Crystal; Space group; System; Method; Remark; Result; measured
CdI; P-3m1, no. 164; -; r2SCAN+rVV10; -; formation energy -0.5 eV per atom; -
Bi2Sr2O7; Imma, no. 74; -; the study of doping limits (r2SCAN, against HSE06's band edges); -; "p-type doping limit above the valence-band top 1.41 eV; n-type doping limit below the conduction-band bottom -1.48 eV"; -
BiSO3F; P2_1/m, no. 11; (100) surface plane; r2SCAN+rVV10; -; "semilocal electron affinity 2.61 eV; semilocal ionisation energy 6.57 eV"; -
gallium ferrite; C2/m, no. 12; -; r2SCAN+U; -; "shear modulus 73 GPa; Young's modulus 192 GPa"; -
V4Ba3O13; C2/c, no. 15; -; r²SCAN; -; formation energy -3.0 eV per atom; -
ordered K0.5Na1.5SrTeI2; C2/m, no. 12; (10-1) surface plane, against: InP; r2SCAN+rVV10; -; "semilocal ionisation energy 4.64 eV; semilocal electron affinity 1.48 eV"; -
GaZnNi; P4/nmm, no. 129; -; r²SCAN; -; formation energy -0.2 eV per atom; -
ordered Sr0.5Ca0.5NiBN; P4/nmm, no. 129; -; r2SCAN+rVV10; -; volume 12 Å³ per atom; -
ZnCu2Ca2; Immm, no. 71; -; GGA-PBEsol; -; "density 4.51 g/cm³; states at Fermi level 0.67 per eV per atom"; -
Ti2(OH)2C; R-3m, no. 166; (0001) surface plane; r2SCAN+D4; -; work function 1.9 eV; -
Pt2OsNi9; C2/m, no. 12; -; r²SCAN; -; formation energy 0.0 eV per atom; -
Bi2Po3; C2/m, no. 12; -; r2SCAN+D4; -; exfoliation energy 24.0 meV/Å²; -
DyTm3O6; Ia-3; -; r²SCAN; -; bulk modulus 164 GPa; -
Al5Re3Sm4; P2_1, no. 4; (010) surface plane; r²SCAN; -; surface energy 1.4 J/m²; -
Pt63Th; Fm-3m, no. 225; -; r²SCAN; the magnetic order is undecided; magnetic moment 0.2 μB per atom; -
beta-lead dioxide; P4_2/mnm, no. 136; -; r²SCAN; -; volume 14 Å³ per atom; volume = 13.88 Å³/atom (diffraction)
Ga2Ru5Hf2; P-3m1, no. 164; -; r²SCAN; the magnetic order is undecided; "largest atomic moment 1.74 μB; magnetisation 0.16 T; size of the spin polarisation at Fermi level 3 %; lead of parallel spins over the best other order 0.0 meV per magnetic atom"; -
Ga4La3Ba; P2_1/m, no. 11; -; r2SCAN+rVV10; -; volume 29 Å³ per atom; -
Nb3Sr2Rb2O10; I4/mmm, no. 139; -; r2SCAN+rVV10; -; magnetic moment 0.0 μB per atom; -
Ga6Cu4Ni2Hf; Immm, no. 71; -; GGA-PBEsol; -; volume 13 Å³ per atom; -
ordered Ga0.5Al0.5N; I-42d, no. 122; -; the study of doping limits (r2SCAN, against HSE06's band edges); -; "p-type doping limit above the valence-band top 0.25 eV; n-type doping limit below the conduction-band bottom -0.74 eV"; -
ThAl2SrO6; P4/nbm, no. 125; (111) surface plane; r²SCAN; -; surface energy 1.5 J/m²; -
GaFe4Mn; P-1, no. 2; (12-2) surface plane; r²SCAN; -; work function 4.6 eV; -
AgY4Ge2Si3; R-3m, no. 166; -; r²SCAN; -; magnetic moment 0.0 μB per atom; -